Calculated properties

- monoclinic wolframite scandium niobate, uniaxial [001] strain of +1%: HSE06 theoretical band gap 5.17 eV; vs experiment: unstrained ScNbO4 (monoclinic wolframite-type, P2/c): band gap 4.8 eV (powder, UV-vis diffuse reflectance)
- InGa6P7 (Imm2): B1WC theoretical band gap 2.24 eV
- MoPt2-type VPt₂, -2.25% isotropic strain within the (010) plane: HSE06 theoretical band gap 0.00 eV
- ScPdCu3Ni (R3m): HSE06 theoretical band gap 0.00 eV
- CdHgSeS (Cc): HSE06 theoretical band gap 0.89 eV
- SnZn₄Se₅ (I-4): HSE06 theoretical band gap 1.96 eV
- Sr₃GeN₃ (R-3): M11 theoretical band gap 4.44 eV
- Al₆P₂AsSb₃ (P3m1): r²SCAN0 theoretical band gap 1.82 eV
- Zr3TaC2N2 (R-3m), -3% biaxial strain in the (0001) plane: r2SCAN theoretical band gap 0.00 eV
- Sr₈RuIr₃ (Pm-3m), ε = +2% along [111], all other strain components zero: HSE06 theoretical band gap 0.00 eV
- PtCoSi₂ (P2₁): r2SCAN theoretical band gap 0.00 eV
- CsRb₂MgBr₅ (Immm), +0.75% isotropic strain within the (100) plane: PBEsol theoretical band gap 3.77 eV
- Sb3GaP4 (P3m1): HISS+SOC theoretical band gap 0.89 eV
- LaPtN (P4₂/mmc): HSE06 theoretical band gap 0.00 eV
- TiTa₄ (R-3m), -2.4% isotropic strain within the (0001) plane: LDA theoretical band gap 0.00 eV
- aluminium sulfide (Al₂S₃) (I4₁md): PBEsol theoretical band gap 3.02 eV; vs experiment: Al2S3 (wurtzite): band gap 4.1 eV (298 K)
- NaSbTe₂ (R-3m): rSCAN theoretical band gap 0.94 eV; vs experiment: NaSbTe2 (alloy, Fm-3m): band gap 0.47 eV
- MoRu₇ (P-6m2): WC theoretical band gap 0.00 eV
- VIr2Zn (P4/mmm), at 2 GPa: HSE06 theoretical band gap 0.00 eV
- ordered In₀.₅Ga₀.₅S₀.₂₅Se₀.₇₅ (Pm): HISS theoretical band gap 1.83 eV
- wurtzite beryllium sulfide (P6₃mc), 4.5 GPa: PBEsol theoretical band gap 3.27 eV; vs experiment: BeS (F-43m) at ambient pressure: band gap 5.5 eV
- MgCu₂In (P4/mmm): HSE06 theoretical band gap 0.00 eV
- Ba₄GeP (P4/mmm): HISS theoretical band gap 0.00 eV
- ordered Sc₀.₅In₀.₅WN₃ (Pm): HSEsol theoretical band gap 2.40 eV
- YScIn₂N₄ (C2/m): HSE06 theoretical band gap 2.95 eV
- Mo₂IrSi₃ (P4/mmm), +1% isotropic strain within the (110) plane: PBEsol theoretical band gap 0.00 eV
- Pd₃In (Pmmn): HSE06 theoretical band gap 0.00 eV
- LiYSeTe (R3m): HSE06 theoretical band gap 1.81 eV
- orthorhombic nickel monosilicide (Pnma), +1% isotropic strain within the (100) plane: HSE06 theoretical band gap 0.00 eV; vs experiment: unstrained NiSi (Pnma): band gap 0 eV (metallic, no gap)
- PtSnSeS₂ (C2/m), -1.5% isotropic strain within the (010) plane: HSE06 theoretical band gap 2.02 eV
- Pb3Cd2SeTe4 (R-3m): LDA (remark: doubtful: the gap is so narrow that the bands may be crossed or inverted) theoretical band gap 0.07 eV
- indium(III) oxide (In₂O₃) (R3m): HSE06 theoretical band gap 2.03 eV; vs experiment: In2O3 (bixbyite): band gap 2.7 eV (approximate, at zone centre, ARPES)